{"formula": "tetragonal AgCdSb3", "sg": "I4mm", "case": "2D form, 1-layer-thick film", "xc": "PBE", "density of states within about 0.2 eV of the Fermi energy [states/eV per atom]": 0.438}
{"formula": "monoclinic Zn2SnSiO6", "sg": "Cm", "xc": "PBE", "incompressibility [GPa]": 79}
{"formula": "perovskite gadolinium scandium oxide", "case": "(100) surface plane, film 8.7 angstroms in thickness", "xc": "MACE-MPA-0 (machine-learned potential)", "surface energy [J m⁻²]": 1.22}
{"formula": "tetragonal K2TaNbO6", "sg": "P4/mmm", "case": "neutral missing K atom, 30-site supercell, all Δμ = 0 relative to the elemental phases", "xc": "LDA", "ΔEf [eV]": 4.90}
{"formula": "monoclinic Ag2Ni3Sn2", "sg": "C2/m", "case": "(001) surface plane, film 15.2 angstroms in thickness", "xc": "PBE", "E_vac − EF [eV]": 4.23}
{"formula": "monoclinic KO3Cl", "xc": "r²SCAN", "unit-cell parameter a [angstrom]": 4.656, "unit-cell parameter b [angstrom]": 5.569, "c lattice constant [angstrom]": 6.902, "density ρ [g/cc]": 2.390, "mean nearest-neighbor separation [angstrom]": 1.752, "conventional unit cell angle β [°]": 107.9, "experiment": "a = 4.657, b = 5.591, c = 7.099 Å (single crystal, single-crystal X-ray diffraction, on the paper's own axes), density = 2.338 g/cm³ (monoclinic)"}
{"formula": "hexagonal ScP (scandium monophosphide)", "sg": "P6_3/mmc", "case": "(11-20) surface plane, film 9.2 angstroms in thickness", "xc": "PBE", "density of states within about 0.2 eV of the Fermi energy [states/eV per atom]": 0.283}
{"formula": "orthorhombic Ti3MoN2", "sg": "Imm2", "case": "(010) surface plane, film 4.1 angstroms in thickness", "xc": "r²SCAN", "E_vac − EF [eV]": 3.29}
{"formula": "tetragonal sodium tetrahydridoborate", "sg": "P4_2/nmc", "case": "(001) surface plane, film 14.5 angstroms in thickness", "xc": "PBEsol", "CBM depth below vacuum [eV]": 0.94}
{"formula": "tetragonal SrCaTi2O6", "sg": "I-42m", "xc": "r²SCAN", "remark": "doubtful: the cell and its end members may not have kept one structure", "mixing enthalpy with respect to I4/mcm CaTiO3 and I4/mcm SrTiO3 [meV per atom]": 7.884}
{"formula": "wurtzite zinc monoxide", "case": "(10-10) surface plane, film 5.6 angstroms in thickness", "xc": "PBEsol", "ionization potential [eV]": 5.90, "experiment": "ionisation energy = 8 eV ((10-10) face)"}
{"formula": "tetragonal RbAuO", "sg": "I4/mmm", "case": "F dopant on an O site, 25% F-doped", "xc": "HSE06@PBE", "calculated energy gap between occupied and unoccupied states [eV]": 1.079, "M_tot per cell [μB]": 1, "maximum site-projected spin moment [μB]": 0.169}